Simulation summary

Q: What does MS2 give for FeCoPdNi in Pmmm (in the FePtPdNi lattice)?
A: The total magnetic moment per atom is 1.50 μB per atom.
In experiments on unstrained FeCoPdNi (alloy, Fm-3m), the saturation moment per atom is 1.453 μB (50 K, isothermal magnetization).

Task: estimate the PBE result for AgCo in R-3m.
Answer: total magnetic moment per atom 0.85 μB per atom

Q: What does revPBE give for TiBiSc2O6 in R3?
A: The total magnetic moment per atom is 0.08 μB per atom.

Q: What does optB88-vdW give for NbFe6Ge6 in P6/mmm?
A: The total magnetic moment per atom is 0.84 μB per atom.

Q: What does PBE give for AgCrSSe in R3m (under 3 GPa pressure)?
A: The total magnetic moment per atom is 0.75 μB per atom.

Task: estimate the PBEsol result for Ta3MoO8 in Immm (at 20 GPa).
Answer: total magnetic moment per atom 0.10 μB per atom

Q: What does PBEsol give for Cu2MnPtS4 in I-42m?
A: The total magnetic moment per atom is 0.20 μB per atom.

Q: What does PBEsol give for CaCu5-type YCo5 (uniaxial strain ∥ [0001]: -2.25%)?
A: The total magnetic moment per atom is 1.14 μB per atom.
Experiment gives unstrained YCo5 (CaCu5 type, P6/mmm) a saturation moment per atom of 1.39 μB (4.2 K).